Simulation summary

TaPbSe2 (P6_3/mmc); r2SCAN+SOC; volume: 24.6 A^3/atom; vs lab value: TaPbSe2 (P-6m2): volume 23.96 Å³/atom (diffraction)
MnFe9CoPt (I4/mmm), I4/mmm order with 100% unlike pairs; DFT (r2SCAN); volume: 12.2 A^3/atom
In2AlTe4 (I-4); DFT-PBEsol; volume: 34.6 A^3/atom
CaIrO3 (P6322); r2SCAN+SOC; volume: 13.6 A^3/atom; vs lab value: CaIrO3 (Cmcm): volume 11.31 Å³/atom (205 K, diffraction)
Cd5ZnSe5Te (P3); PET-OMat-S (machine-learned potential); volume: 29.7 A^3/atom
Zr3Se (Cmcm), +4.5% uniaxial strain along [010]; DFT (r2SCAN); volume: 21.2 A^3/atom
ScSbS (P4/nmm), +4.5% uniaxial strain along [001]; DFT (r2SCAN); volume: 22.5 A^3/atom
Mn5B2 (C2/c), +1% uniaxial strain along [010]; CHGNet 0.3.0 (machine-learned potential); volume: 9.3 A^3/atom
orthorhombic LaInO3 (Pnma), -1.2% biaxial strain in the (001) plane; DFT (r2SCAN); volume: 13.9 A^3/atom; vs lab value: unstrained LaInO3 (Pnma): volume 13.97 Å³/atom (295 K, diffraction)
Rb2K2AgAuP2 (Pm), -1.5% biaxial strain in the (010) plane; MACE-MPA-0 (machine-learned potential); volume: 29.8 A^3/atom
TaAs2 (C2/m), -1.5% uniaxial strain along [010]; SOGGA; volume: 17.3 A^3/atom
HfZrOsCo (F-43m); DFT-PBEsol; volume: 16.3 A^3/atom